orthorhombic ordered In$_{0.25}$Al$_{0.75}$P$_{0.5}$As$_{0.5}$ (Pmm2, No. 25)
functional: r2SCAN
density: 3.692 g/cc
mean nearest-neighbour (NN) spacing: 2.433 Å
a: 4.009 Å
b-axis lattice constant: 4.022 Å
c-axis length: 11.37 Å
avg. NN distance at the In site (4 neighbors): 2.568 Å

hexagonal SrAgBi (P6$_{3}$/mmc, No. 194)
functional: r2SCAN
density: 7.403 g/cc
mean nearest-neighbour (NN) spacing: 3.078 Å
a: 4.902 Å
c-axis length: 8.719 Å
avg. NN distance at the Ag site (3 neighbors): 2.830 Å
experiment: a = 4.876, c = 8.48 Å (BeZrSi type)

orthorhombic Cs$_{2}$PdF$_{3}$Cl (Amm2, No. 38)
functional: r2SCAN
density: 4.212 g/cc
mean nearest-neighbour (NN) spacing: 2.324 Å
a: 4.104 Å
b-axis lattice constant: 10.32 Å
c-axis length: 8.645 Å
avg. NN distance at the Cs site (6 neighbors): 3.064 Å

tetragonal Ca$_{3}$BiBrCl$_{2}$ (P4/mmm, No. 123)
functional: r2SCAN
density: 3.597 g/cc
mean nearest-neighbour (NN) spacing: 2.998 Å
a: 6.087 Å
c-axis length: 5.982 Å
avg. NN distance at the Bi site (6 neighbors): 3.026 Å

cubic calcium difluoride (CaF$_{2}$) (Fm$\bar{3}$m, No. 225), Immm starting geometry
functional: r2SCAN
density: 3.201 g/cc
mean nearest-neighbour (NN) spacing: 2.361 Å
a: 5.451 Å
minimum Ca–neighbor distance d$_{min}$: 2.361 Å
experiment: density = 3.2 g/cm³ (fluorite, specific gravity), a = 5.46 Å (host lattice for dilute Eu2+ doping)

rhombohedral ordered In$_{0.2}$Ga$_{0.8}$Sb$_{0.4}$As$_{0.6}$ (R3m, No. 160)
functional: r2SCAN
density: 5.430 g/cc
mean nearest-neighbour (NN) spacing: 2.532 Å
a: 4.199 Å
c-axis length: 51.79 Å
avg. NN distance at the Sb site (4 neighbors): 2.662 Å

monoclinic ordered In$_{0.4}$Ga$_{0.4}$Al$_{0.2}$As$_{0.4}$P$_{0.6}$ (Cm, No. 8)
functional: r2SCAN
density: 4.547 g/cc
mean nearest-neighbour (NN) spacing: 2.422 Å
a: 20.95 Å
b-axis lattice constant: 4.042 Å
c-axis length: 5.726 Å
β (conventional cell): 105.7 °

AlAsSnSe (P3m1)
functional: HSE06+D3
density: 4.516 g/cc
mean nearest-neighbour (NN) spacing: 2.538 Å
a: 3.917 Å
c-axis length: 8.293 Å
avg. NN distance at the Sn site (4 neighbors): 2.609 Å

InBiO2 (C2/m)
functional: PBEsol
density: 8.852 g/cc
mean nearest-neighbour (NN) spacing: 2.249 Å
a: 5.810 Å
b-axis lattice constant: 3.332 Å
c-axis length: 7.164 Å
β (conventional cell): 105.7 °

tetragonal ordered Hf$_{0.75}$Zr$_{0.25}$O$_{2}$ (I$\bar{4}$2m, No. 121)
functional: PBEsol
density: 9.610 g/cc
mean nearest-neighbour (NN) spacing: 2.059 Å
a: 5.036 Å
c-axis length: 10.29 Å
average distance between Hf and its 4 nearest neighbours: 2.058 Å
average distance between Zr and its 4 nearest neighbours: 2.076 Å

monoclinic YInGe$_{2}$O$_{7}$ (C2, No. 5)
functional: r2SCAN
density: 5.187 g/cc
mean nearest-neighbour (NN) spacing: 1.828 Å
a: 6.879 Å
b-axis lattice constant: 8.930 Å
c-axis length: 4.900 Å
β (conventional cell): 101.4 °

orthorhombic ordered CsFe$_{2}$Se$_{1.5}$S$_{0.5}$ (Amm2, No. 38)
functional: PBEsol
density: 6.281 g/cc
mean nearest-neighbour (NN) spacing: 2.452 Å
a: 5.314 Å
b-axis lattice constant: 5.314 Å
c-axis length: 14.20 Å
avg. NN distance at the Fe site (4 neighbors): 2.254 Å

Zn4S3Te (I-42m)
functional: r2SCAN
density: 4.665 g/cc
mean nearest-neighbour (NN) spacing: 2.379 Å
a: 5.577 Å
c-axis length: 11.11 Å
average distance between S and its 4 nearest neighbours: 2.359 Å

cubic ordered Mo$_{0.75}$W$_{0.25}$ (Pm$\bar{3}$n, No. 223)
functional: r2SCAN
density: 12.27 g/cc
mean nearest-neighbour (NN) spacing: 2.592 Å
a: 5.035 Å
avg. NN distance at the Mo site (14 neighbors): 2.926 Å

AgZnAsSe4 (I-4)
functional: r2SCAN
density: 5.393 g/cc
mean nearest-neighbour (NN) spacing: 2.418 Å
a: 5.737 Å
c-axis length: 10.55 Å
d$_{avg}$ (Se site to first-shell neighbours): 2.360 Å

trigonal Ti$_{3}$TeSe$_{5}$ (P31m, No. 157)
functional: r2SCAN+D3(BJ)
density: 5.380 g/cc
mean nearest-neighbour (NN) spacing: 2.555 Å
a: 6.177 Å
c-axis length: 6.221 Å
average distance between Te and its 3 nearest neighbours: 2.760 Å
average distance between Se and its 3 nearest neighbours: 2.546 Å

monoclinic BiSb$_{3}$O$_{2}$Se$_{4}$ (Cm, No. 8)
functional: r2SCAN
density: 6.344 g/cc
mean nearest-neighbour (NN) spacing: 2.412 Å
a: 16.06 Å
b-axis lattice constant: 3.924 Å
c-axis length: 7.666 Å
β (conventional cell): 91.98 °

rhombohedral ScPt$_{2}$Zn$_{2}$Ga$_{2}$ (R$\bar{3}$m, No. 166)
functional: r2SCAN
density: 10.32 g/cc
mean nearest-neighbour (NN) spacing: 2.572 Å
a: 4.353 Å
c-axis length: 20.75 Å
avg. NN distance at the Sc site (14 neighbors): 2.895 Å

monoclinic ordered Mg$_{0.5}$Zn$_{0.5}$Hf$_{0.5}$Ti$_{0.5}$N$_{2}$ (P2/m, No. 10)
functional: HSE06
density: 7.386 g/cc
mean nearest-neighbour (NN) spacing: 2.137 Å
a: 5.311 Å
b-axis lattice constant: 3.107 Å
c-axis length: 5.370 Å
β (conventional cell): 109.3 °

zinc blende mercury(II) selenide (F$\bar{4}$3m, No. 216)
functional: PBEsol
density: 8.048 g/cc
mean nearest-neighbour (NN) spacing: 2.656 Å
a: 6.133 Å
avg. NN distance at the Se site (4 neighbors): 2.656 Å
experiment: density = 8.38 g/cm³, a = 6.086 Å

tetragonal LaMnAs (P4/nmm, No. 129)
functional: rVV10
density: 6.976 g/cc
mean nearest-neighbour (NN) spacing: 2.683 Å
a: 4.044 Å
c-axis length: 7.823 Å
avg. NN distance at the La site (12 neighbors): 3.411 Å

LaYLuAlO6 (R3)
functional: r2SCAN
density: 7.018 g/cc
mean nearest-neighbour (NN) spacing: 2.028 Å
a: 5.645 Å
c-axis length: 13.52 Å
average distance between Y and its 6 nearest neighbours: 2.342 Å
average distance between La and its 6 nearest neighbours: 2.581 Å

monoclinic Ca$_{2}$RuPtO$_{6}$ (C2/m, No. 12)
functional: r2SCAN
density: 6.900 g/cc
mean nearest-neighbour (NN) spacing: 2.074 Å
a: 9.913 Å
b-axis lattice constant: 3.121 Å
c-axis length: 7.348 Å
β (conventional cell): 90.11 °

tetragonal KInF$_{2}$Cl$_{2}$ (P4/mmm, No. 123)
functional: HSE06
density: 3.030 g/cc
mean nearest-neighbour (NN) spacing: 2.435 Å
a: 4.192 Å
c-axis length: 8.195 Å
avg. NN distance at the K site (8 neighbors): 3.382 Å

orthorhombic SrMg$_{3}$S$_{4}$ (Cmmm, No. 65)
functional: r2SCAN
density: 2.993 g/cc
mean nearest-neighbour (NN) spacing: 2.646 Å
a: 7.704 Å
b-axis lattice constant: 10.84 Å
c-axis length: 3.839 Å
avg. NN distance at the Mg site (6 neighbors): 2.675 Å

tetragonal V$_{3}$Mn (P4/mmm, No. 123)
functional: r2SCAN
density: 6.961 g/cc
mean nearest-neighbour (NN) spacing: 2.506 Å
a: 2.891 Å
c-axis length: 5.932 Å
avg. NN distance at the Mn site (8 neighbors): 2.486 Å

cubic Ba$_{2}$AuCu (Fm$\bar{3}$m, No. 225)
functional: r2SCAN
density: 7.152 g/cc
mean nearest-neighbour (NN) spacing: 3.430 Å
a: 7.921 Å
avg. NN distance at the Ba site (8 neighbors): 3.430 Å

tetragonal In$_{3}$Ga$_{2}$AlSb$_{6}$ (P$\bar{4}$m2, No. 115)
functional: r2SCAN
density: 5.367 g/cc
mean nearest-neighbour (NN) spacing: 2.719 Å
a: 4.494 Å
c-axis length: 19.02 Å
avg. NN distance at the Sb site (4 neighbors): 2.751 Å

zinc blende beryllium monosulfide (F$\bar{4}$3m, No. 216)
functional: r2SCAN
density: 2.364 g/cc
mean nearest-neighbour (NN) spacing: 2.108 Å
a: 4.869 Å
avg. NN distance at the S site (4 neighbors): 2.108 Å
experiment: density = 2.36 g/cm³ (ZnS type), a = 4.865 Å (sphalerite, 298 K)

orthorhombic TiVWSi$_{6}$ (Fmm2, No. 42)
functional: r2SCAN
density: 6.243 g/cc
mean nearest-neighbour (NN) spacing: 2.574 Å
a: 4.507 Å
b-axis lattice constant: 7.893 Å
c-axis length: 13.49 Å
avg. NN distance at the Ti site (10 neighbors): 2.621 Å

cubic ZrAuAl (F$\bar{4}$3m, No. 216)
functional: r2SCAN
density: 8.404 g/cc
mean nearest-neighbour (NN) spacing: 2.724 Å
a: 6.292 Å
avg. NN distance at the Zr site (4 neighbors): 2.724 Å

orthorhombic ordered Ba$_{0.5}$Ca$_{0.5}$F$_{2}$ (Cmcm, No. 63)
functional: r2SCAN
density: 3.760 g/cc
mean nearest-neighbour (NN) spacing: 2.299 Å
a: 4.410 Å
b-axis lattice constant: 16.85 Å
c-axis length: 6.025 Å
avg. NN distance at the Ca site (6 neighbors): 2.233 Å